Calculated properties

Task: estimate the PBE result for Ga₃YN₄ [Cm, monoclinic].
Answer: lowest zone-center optical phonon frequency (negative if imaginary) 102.8 cm^-1, ε∞ (isotropic average) 6.798 and long-wavelength index of refraction (isotropic average) 2.607

Q: What does PBE give for Hf₂NbVSi₄ [Pmmm, orthorhombic]?
A: The mass per unit volume is 7.938 g/cm^3, the mean nearest-neighbour distance is 2.631 angstrom, the lattice constant a is 3.657 angstrom, the cell length b is 4.585 angstrom, the c-axis lattice parameter is 7.650 angstrom and the mean bond length between the Hf site and its 12 nearest neighbours is 2.855 angstrom.

Task: estimate the LDA result for Cs₂MnSe₂ [Ibam, orthorhombic] (remark: doubtful).
Answer: hole effective mass (harmonic mean over directions) 1.479 mₑ

Task: estimate the HSE06@PBE result for Al₂AsSbO₈ [P222, orthorhombic].
Answer: computed Eg (direct) 4.244 eV

Q: What does PET-OMat-S (machine-learned potential) give for Ni3Cu3Al2 [Pmm2]?
A: The VRH shear modulus G is 57.72 GPa, the Young's modulus (Voigt–Reuss–Hill average) is 154.5 GPa, the ν_VRH is 0.338, the vL (polycrystal) is 5.645 km/s, the vt (polycrystal) is 2.791 km/s and the Debye temperature from elastic wave velocities is 409.9 K.

Q: What does rVV10 give for WO3 [Pm-3m] (+1.5% biaxial strain in the (110) plane, other dimensions held) (remark: without LO-TO splitting)?
A: The highest-frequency Γ mode without LO–TO splitting is 549 cm^-1.

Task: estimate the PBEsol result for AgAl [Pm, monoclinic] (+1.5% biaxial strain in the (001) plane).
Answer: computed bandgap 0.00 eV

Task: estimate the PBEsol result for yellow-phase CsPbI₃.
Answer: average volume per atom 43.7 A^3/atom
In experiments on it, the volume is 44.39 Å³/atom (293 K, diffraction).